Within PBEsol, In2O (Pn-3m) is found to have a density of 6.412 g/cm³, an average distance from each atom to its closest neighbor of 2.178 angstrom, an a-axis lattice constant of 5.029 angstrom and a mean In-site bond distance (CN = 2) of 2.178 angstrom. In experiments on In2O (phase not stated), the density is 6.99 g/cm³.
ordered ZrW0.5Mo0.5S4 (P3m1, trigonal) was studied in r²SCAN+rVV10 (remark: doubtful), where its electronic DOS in a window of about ±0.4 eV centered on the Fermi energy equals 0.131 states/eV per atom.
PbAs2S4 (Pnma, orthorhombic) ((010) plane strained biaxially by +0.75%) was studied in PBE, where its average volume per atom equals 23.9 Å3/atom. Measurements on unstrained PbAs2S4 (Pnma) find a volume of 23.16 Å³/atom (diffraction).
Within PBE, Zr4CoNi3Si4 (Pm, monoclinic) is found to have an average volume per atom of 15.0 Å3/atom.
Within LDA, SnPtS4 (P2/m, monoclinic) ((001) plane strained biaxially by -0.75%) is found to have a calculated E_g of 0.56 eV.
Ni4AgAuSn2 (P4/mmm, tetragonal) was studied in PBE, where its average volume per atom equals 14.9 Å3/atom.
ordered Mg0.5Zn0.5S0.5Se0.5 (P3m1, trigonal) was studied in LDA, where its calculated smallest valence-to-conduction band gap at the same k-point equals 1.951 eV.
Within HSE06@PBE, In5GaP6 (Pm) is found to have a calculated smallest valence-to-conduction band gap at the same k-point of 1.524 eV.
h-BN (P63/mmc, hexagonal) (uniaxial strain ε = -1.6% along [11-20]) was studied in rev-vdW-DF2 (remark: doubtful: the cell may not be fully relaxed), where its directionally averaged hole effective mass (harmonic mean) equals 0.937 m_e.
Within PBEsol, LuBa2Cu3O6 (P4/mmm, tetragonal) ((001) biaxial strain, ε_∥ = -2.4%, ε_⊥ = 0) is found to have a calculated E_g of 0.00 eV.
Within PBE, ScSn2TaO6 (Pmm2, orthorhombic) (in the ScPb2TaO6 lattice) is found to have an effective mass of electrons of 0.35 m_e.
Within r2SCAN, D023 HfAl3 (I4/mmm, tetragonal) ((110) plane strained biaxially by +1%) is found to have an electronic DOS in a window of about ±0.2 eV centered on the Fermi energy of 0.264 states/eV per atom, a strain energy per atom of 2.908 meV per atom and an average of the two in-plane principal stresses (tension taken as positive) of 2.726 GPa.
Within PBEsol, NaAsS2 (R-3m) (at 4.5 GPa) is found to have an a-axis lattice constant of 3.638 angstrom, a lattice parameter c of 19.22 angstrom, a density of 3.664 g/cm³, an average distance from each atom to its closest neighbor of 2.590 angstrom and a mean As-site bond distance (CN = 6) of 2.535 angstrom. Measurements on NaAsS2 (monoclinic, P21/c) at ambient pressure find a density of 2.86 g/cm³ (directly measured density).
A 2D sheet of ZrS2 (uniaxial strain ε_xx = +0.75%, x ∥ shortest lattice vector) was studied in GFN1-xTB (tight binding), where its strain energy per atom equals 0.334 meV per atom and its uniaxial stress (tension positive) equals 0.343 N/m.
Within MACE-MPA-0+D3(BJ) (machine-learned potential), ZrSn3S8 (C2/m, monoclinic) (uniaxial strain ε = -0.5% along [010]) is found to have a strain energy per atom of 0.212 meV per atom and a uniaxial stress (+ tensile, − compressive) of -0.635 GPa.
Within r2SCAN, Rb2Na3FeO4 (Ibam, orthorhombic) is found to have a net spin moment of 0.00 μB per atom.
Within PBEsol, Ag3In (Cmmm, orthorhombic) (remark: doubtful) is found to have an average band velocity magnitude at E_F of 10.29 10⁵ m/s.
Within WC, a 2D sheet of Sb2SeTe2 (under an in-plane biaxial strain of -0.8%) (remark: doubtful) is found to have an ionization energy of 4.89 eV.
Within PET-MAD-S 1.6+D3(BJ) (machine-learned potential), t-Se (remark: without LO-TO splitting) is found to have an ω_max(Γ) of 222 cm⁻¹. Experimentally, Se (P3121) has a highest zone-centre phonon of 237 cm⁻¹ (Raman-active A1 mode).
Within PET-OMat-S (machine-learned potential), RhCuAl2 (Fm-3m, cubic) is found to have a K_0 of 152 GPa.
Within revPBE, Cd2SSe (P-4m2) is found to have a lowest zone-center optical phonon frequency (negative if imaginary) of 48.13 cm⁻¹.
Within r2SCAN, ordered Hf0.5Ti0.5MoSi4 (Pm, monoclinic) ((100) plane strained biaxially by -1.6%) is found to have an average volume per atom of 14.5 Å3/atom.
Within r²SCAN+rVV10, In3GaSe3S (P3m1) is found to have a K_0 of 29 GPa.
ordered PbS0.25Se0.75 (P4/mmm, tetragonal) (uniaxial strain ε = -4.5% along [001]) was studied in PBE, where its average volume per atom equals 28.1 Å3/atom.
Co2WMoO8 (P2) was studied in HSE03, where its max. atomic spin moment m_s equals 2.712 μB.
Pb2SnTiO6 (Fm-3m, cubic) ((001) biaxial strain, ε_∥ = -2.25%, ε_⊥ = 0) was studied in PBE, where its calculated smallest valence-to-conduction band gap at the same k-point equals 2.510 eV.
TaNbCN (Cm) (Cm order with 75% unlike pairs) was studied in PET-OMat-S (machine-learned potential), where its average volume per atom equals 11.3 Å3/atom.
Within mBJ, HfZrO4 (R-3m) is found to have a calculated smallest valence-to-conduction band gap at the same k-point of 5.026 eV.
Within PBEsol, tetragonal BaNi2As2 ((001) plane strained biaxially by +1.5%) is found to have a calculated E_g of 0.00 eV. As measured, unstrained BaNi2As2 (I4/mmm) has a band gap of 0 eV (metallic, no gap).
ZnS (P3m1, trigonal) was studied in r²SCAN+D3(BJ), where its calculated E_g equals 2.57 eV. Experimentally, ZnS (phase not stated) has a band gap of 3.8 eV (direct).
Hf2ZrNbO8 (C222, orthorhombic) was studied in LAK (remark: doubtful: it includes the strain energy of another functional's geometry), where its formation energy equals -3.54 eV atom⁻¹.
Within PET-OMAD-S (machine-learned potential), NbW (R-3m, rhombohedral) is found to have a formation energy of 0.43 eV atom⁻¹.